Calculations on a neutral vacant Ir site in hexagonal IrCu [P-6m2, hexagonal] (36-atom cell, Ir-rich) with GGA-PBEsol yield a ΔE_f of 1.70 eV.
With MACE-MPA-0+D3(BJ) (machine-learned potential), we obtain for a Zn-on-In substitution in beta-InSe (1 in 16) a ΔE_sub of 0.43 eV.
With HSE06 hybrid DFT, we obtain for rhombohedral Li2BiNbO6 [R3, rhombohedral] a calculated VBM–CBM gap of 2.85 eV.
With PBEsol+D3(BJ), we obtain for Au2Ag [P-3m1] a near-Fermi-level density of states (DOS, window half-width ≈ 0.2 eV) of 0.265 states/eV per atom and an average Fermi velocity of 12.96 10⁵ m/s.
Calculations on a free-standing 2D crystal of alpha-GeSe [Pnma, orthorhombic] (2 layers) with DFT-LDA yield a calculated VBM–CBM gap of 0.69 eV. Experimentally, GeSe (Pnma) has a band gap of 1.26 eV (nanostructure, 4 layers, diffuse reflectance).
Calculations on InGa3Al2P6 [P1] with HSE06 hybrid DFT (remark: doubtful: it includes the strain energy of another functional's geometry) yield a ΔH_mix relative to Ga2AlP3 (Imm2) and In2AlP3 (Imm2) of 7.962 meV per atom.
With DFT-LDA, we obtain for the (1 1 0) facet of cubic AgCuNiSn [F-43m, cubic] (8.9 Å film) a near-Fermi-level density of states (DOS, window half-width ≈ 0.2 eV) of 0.456 states/eV per atom.
With PET-MAD-S 1.6 (machine-learned potential), we obtain for orthorhombic WTa [Cmmm, orthorhombic] a ΔH_f of -0.06 eV/atom.
With PBE+D3, we obtain for a free-standing 2D crystal of Bi2Se2Te a calculated VBM–CBM gap of 1.03 eV.
With GGA-PBEsol, we obtain for orthorhombic Co2Ni2As3P [Pmm2, orthorhombic] a ΔH_f of -0.36 eV/atom.
With GGA-PBE, we obtain for a neutral Zr-on-Si antisite defect (next to 4 Ir, 2 Ta and 3 Zr) in orthorhombic ZrTaIr2Si2 [Pmn21, orthorhombic] (24-atom cell) a near-Fermi-level density of states (DOS, window half-width ≈ 0.4 eV) of 0.522 states/eV per atom.
Calculations on a sheet of WMoS3Se [Cm] (2 layers) with GLLB-SC yield a calculated VBM–CBM gap of 1.42 eV.
With DFT-LDA, we obtain for a neutral vacant Zr site in tetragonal ZrAl3 (40-atom cell) a near-Fermi-level density of states (DOS, window half-width ≈ 0.4 eV) of 0.296 states/eV per atom.
With rev-vdW-DF2, we obtain for a free-standing 2D crystal of hexagonal NbSeTe [P63mc, hexagonal] (5 layers) a near-Fermi-level density of states (DOS, window half-width ≈ 0.2 eV) of 1.023 states/eV per atom.
With PBE0@PBE, we obtain for the (11-20) surface of GeSi3 [R3m] (5.8 Å film, hydrogen-capped) a valence band maximum below the vacuum level of 5.52 eV.
With GGA-PBEsol, we obtain for neutral interstitial H in trigonal GeSiC2 [P3m1, trigonal] (36-atom cell, from the pure elements) a ΔE_f of 3.05 eV.
With GGA-PBEsol, we obtain for the (0 1 0) facet of monoclinic Ge4SSeTe2 [Cm, monoclinic] (10.0 Å film) a valence band maximum below the vacuum level of 4.76 eV.
With r2SCAN+rVV10, we obtain for orthorhombic MgSn4GeO6 [Pmm2, orthorhombic] a volume of 16.5 A^3/atom.
With MACE-MPA-0 (machine-learned potential), we obtain for a neutral In vacancy (site 4 of 4) in In4GaP5 [Cm] (30-atom cell, from the pure elements) a ΔE_f of 2.93 eV.
With GGA-PBE, we obtain for the (1 0 0) facet of tetragonal SiGe5 [I-4m2, tetragonal] (4.0 Å film, hydrogen-capped) a valence band maximum below the vacuum level of 4.86 eV.
Calculations on the (0 0 1) facet of B1 NaCl (5.6 Å film) with HSE06@PBE yield an EA of 1.47 eV. In the lab, NaCl (rock salt, Fm-3m) shows an electron affinity of 0.5 eV (single crystal, from lowering of Na work function at Na colloids in NaCl, photoconductivity versus photoemission threshold).
With MACE-MPA-0 (machine-learned potential), we obtain for the (001) surface of rock-salt NbC [Fm-3m] (13.5 Å film) a surface energy σ of 1.56 J m⁻². As measured, NbC (Fm-3m) has a mean surface energy of 2.35 J/m².
Calculations on the (100) surface of GaAl2N3 [Cmc21] (14.1 Å film) with GGA-PBE (remark: doubtful: it includes the strain energy of another functional's geometry) yield a surface energy σ of 2.25 J m⁻².
Calculations on Co2NiCu2Al5 [P4mm] with r2SCAN meta-GGA yield a near-Fermi-level density of states (DOS, window half-width ≈ 0.4 eV) of 0.303 states/eV per atom, a spin polarization P close to the Fermi level of 10.51 % and a highest spin magnetic moment among all atomic sites of 0.707 Bohr magnetons.
With PBE+D3(BJ), we obtain for a neutral vacant W site (site 3 of 3) in hexagonal W2S3Se [P-6m2, hexagonal] (36-atom cell) an average displacement of first-nearest-neighbor atoms away from the defect site of 0.037 Å and a maximum atomic displacement in the host lattice of 0.069 Å.
Calculations on orthorhombic Cs2PbSnBr3Cl3 [Cmmm, orthorhombic] with LDA+SOC (remark: doubtful: it includes the strain energy of another functional's geometry) yield a ΔH_f of -1.54 eV/atom.
Calculations on rhombohedral Zr4O4TeS3 [R3, rhombohedral] with MACE-MPA-0 (machine-learned potential) yield a ΔH_f of -2.39 eV/atom.
Calculations on orthorhombic PbSiCSn [Pmm2, orthorhombic] with vdW-DF-cx (remark: doubtful: it includes the strain energy of another functional's geometry) yield a ΔH_f of 0.42 eV/atom.
Calculations on the (0001) facet of rhombohedral Li3Ga2 [R-3m, rhombohedral] (4.6 Å film) with GGA-PBE yield an electron work function of 2.74 eV.
Calculations on a N-on-O substitution (next to 1 Ge and 2 Si) in orthorhombic GeSiO4 [Cmmm, orthorhombic] (under +1% of biaxial strain in the (001) plane ({001} on the underlying tetragonal axes), 6.25% N) with GGA-PBEsol (remark: doubtful) yield a highest spin magnetic moment among all atomic sites of 0.294 Bohr magnetons.
Calculations on trigonal Sn3Ge6SeS5Te3 [P31m, trigonal] with PET-OMAD-S (machine-learned potential) yield an isotropic shear modulus μ (Hill approximation) of 22.06 GPa, an isotropic Young's modulus in the Voigt–Reuss–Hill (VRH) scheme of 56.14 GPa, a highest Γ-point phonon frequency of the simulation cell of 230.0 cm-1, a ΔH_mix relative to SnGe2Se2Te (P3m1) and SnGe2S2Te (P3m1) of -1.008 meV per atom, a VRH Poisson's ratio of 0.273 and a polycrystalline P-wave velocity of 3.558 km/s.
Calculations on Zr3WRu2Si3 [Amm2] with GGA-PBE (remark: doubtful: it includes the strain energy of another functional's geometry) yield a ΔH_f of -0.81 eV/atom.